DFT results

Task: estimate the HSE06 result for a (110)-oriented surface of Y$_{4}$Sc$_{3}$ (space group I4/mmm) (slab thickness = 12.1 Å).
Answer: DOS near E$_{F}$ (about ±0.2 eV) 1.445 states/eV per atom

Task: estimate the LDA result for monoclinic GaTe (space group C2/m).
Answer: directionally averaged hole effective mass (harmonic mean) 0.298 m0
When it is measured, the hole mass is 0.6 m_e (single crystal, density-of-states mass from a fit to Hall data).

Task: estimate the PBEsol result for tin-site gallium ($\mathrm{Ga_{Sn}}$) in CaSnO$_{3}$ (space group R-3) (12.5% Ga doping).
Answer: calculated width of the largest electronic gap close to E$_{F}$ 3.068 eV and calculated energy separation between the highest filled and lowest empty states 0.000 eV
Experiment gives undoped CaSnO3 (R-3) a band gap of 4.4 eV (powder, optical absorption).

Q: What does HISS give for a (11-20)-oriented surface of CdInAsS (space group R3m) (slab thickness = 8.5 Å)?
A: The E$_{vac}$ − E$_{VBM}$ is 6.13 eV.

Q: What does HSE06 give for CsRbBrI (space group P4/mmm)?
A: The calculated width of the largest electronic gap close to E$_{F}$ is 4.969 eV and the calculated energy separation between the highest filled and lowest empty states is 4.969 eV.

Q: What does HSE06 give for a (100)-oriented surface of BaAlSiF (space group P4/nmm) (slab thickness = 12.6 Å)?
A: The calculated electronic band gap is 0.31 eV.

Q: What does LDA give for a (100)-oriented surface of Ti$_{5}$ZnGa$_{2}$ (space group I4/mmm) (slab thickness = 6.0 Å)?
A: The DOS near E$_{F}$ (about ±0.2 eV) is 1.614 states/eV per atom.

Q: What does LDA give for a neutral Co vacancy in a sheet of CoCl3 (32-atom cell) (remark: doubtful)?
A: The calculated width of the largest electronic gap close to E$_{F}$ is 0.511 eV.

Task: estimate the PBEsol result for the (010) surface of Ti3VC2N2 (space group C2/m) (4.5 Å film) (remark: doubtful: the average over energy may be far from the value at the Fermi level itself, and can even change the other way).
Answer: DOS near E$_{F}$ (about ±0.2 eV) 0.464 states/eV per atom

Q: What does rev-vdW-DF2 give for antimony-site bismuth ($\mathrm{Bi_{Sb}}$) in Mn$_{2}$Pd$_{4}$SnSb (space group R-3m) (site fraction 1/4) (remark: doubtful: it includes the strain energy of another functional's geometry)?
A: The substitution energy is 0.58 eV.

Task: estimate the HSE06 result for the (100) surface of Cs2RbNbOF5 (space group I4mm) (13.3 Å film) (remark: doubtful: it includes the strain energy of another functional's geometry).
Answer: surface formation energy 0.23 J/m2

Task: estimate the r2SCAN result for a (100)-oriented film of Ni$_{2}$AuZn (roughly 8 angstroms thick, using the ordered phase's crystallographic axes, outermost gold atoms replaced by copper) (remark: doubtful: the cells may be in different spin or electronic states, so their differences needn't come from the stated change).
Answer: DOS near E$_{F}$ (about ±0.2 eV) 0.744 states/eV per atom